DFT results

formula, space group, system, method, remark, result, observed
monoclinic ordered Hf0.5Zr0.5O2, No. 11, -, PBE, doubtful, hole effective mass (harmonic mean over directions) 1.645 m_e, -
orthorhombic ordered NiGe0.5Si0.5, No. 26, -2.4% uniaxial strain along [100], PBEsol, -, cell volume per atom 12.4 A^3/atom, -
tetragonal TiCu, No. 129, -1.5% biaxial strain in the (001) plane, PET-MAD-S 1.6 (machine-learned potential), -, cell volume per atom 13.9 A^3/atom, unstrained TiCu (P4/nmm): volume 14.22 Å³/atom (diffraction)
kagome LuMn6Sn6, -, -, LDA, -, net spin moment 0.95 Bohr magnetons per atom, -
trigonal Y2Al5BN8, No. 156, at 3 GPa, PBE, -, cell volume per atom 11.6 A^3/atom, -
RbCeOSe, Pmm2, +3.6% biaxial strain in the (001) plane, HSEsol, -, largest atomic spin magnetic moment 0.886 μB, -
hexagonal Ca2Hg2CSe, No. 174, -, PBE, -, formation energy -0.09 eV atom⁻¹, -
monoclinic Co3Ni3P2As4, No. 8, -0.8% biaxial strain in the (010) plane, PBEsol, -, cell volume per atom 12.8 A^3/atom, -
wurtzite CdTe, P63mc, -2% biaxial strain in the (0001) plane, PBE, doubtful, "relative permittivity εr (electronic contribution, averaged over directions) 8.997; mean long-wavelength refractive index 2.999", "unstrained CdTe (F-43m): refractive index 2.74 (at 1550 nm); unstrained CdTe (zincblende, F-43m): electronic permittivity 7.18"
Tl2Y2S3O, Pm, -, PBE0@PBE, -, computed lowest direct bandgap 3.193 eV, -
hexagonal TaMo3As4, No. 187, "+2% uniaxial strain along [0001], other dimensions held", optB88-vdW, -, DOS within ~0.2 eV of EF 0.424 states/eV per atom; E_strained − E_unstrained 6.731 meV/atom; uniaxial tensile stress (negative in compression) 6.391 GPa, -
cubic CaMg7Ge4, No. 215, -, PET-OMAD-S+D3(BJ) (machine-learned potential), -, cell volume per atom 21.5 A^3/atom, -
tetragonal LaYLu2O6, No. 123, -, WC, doubtful: it includes the strain energy of another functional's geometry, formation energy -3.20 eV atom⁻¹, -
orthorhombic Ta2Ag, No. 65, on the lattice of Mo2Ag, r²SCAN, -, mean distance to the closest neighbouring atom 2.718 Å; average distance from the Ta site to its first coordination shell 2.870 Å, -
TiMoGe, P-62m, -, PBEsol, -, DOS within ~0.2 eV of EF 0.877 states/eV per atom, -
trigonal SnSi5, No. 156, -, HSE06@PBE, -, computed lowest direct bandgap 0.995 eV, -
rhombohedral HgSnCO, No. 160, +5.4% shear strain between [1-100] and [0001], WC, -, E_strained − E_unstrained 5.125 meV/atom; tangential stress 1.837 GPa, -
hexagonal TiReS4, No. 187, -, PBE, -, DOS within ~0.2 eV of EF 0.712 states/eV per atom, -
trigonal Te, P3221, +1.6% uniaxial strain along [11-20], PET-OMAD-S+D3(BJ) (machine-learned potential), doubtful, cell volume per atom 29.6 A^3/atom, unstrained Te (P3121): volume 33.99 Å³/atom (diffraction)
hexagonal NbW2CN2, No. 187, +1.2% uniaxial strain along [0001], PBEsol, -, DOS within ~0.2 eV of EF 0.298 states/eV per atom, -
HfZr4C2O3, R-3m, -, SevenNet-0 (machine-learned potential), -, lowest optical phonon frequency at Γ (imaginary shown as negative) 34.82 cm-1, -
trigonal Nb4CAs3, No. 156, -, LDA, -, DOS within ~0.4 eV of EF 0.500 states/eV per atom, -
monoclinic TaNbN, No. 8, "+1.6% biaxial strain in the (001) plane, other dimensions held", MACE-MPA-0 (machine-learned potential), -, E_strained − E_unstrained 12.80 meV/atom; mean biaxial stress (tension positive) 9.021 GPa, -
cubic ordered Ga0.75Al0.25N, No. 215, "+1% uniaxial strain along [111], other dimensions held", GFN1-xTB (tight binding), -, E_strained − E_unstrained 0.749 meV/atom; uniaxial tensile stress (negative in compression) 1.849 GPa, -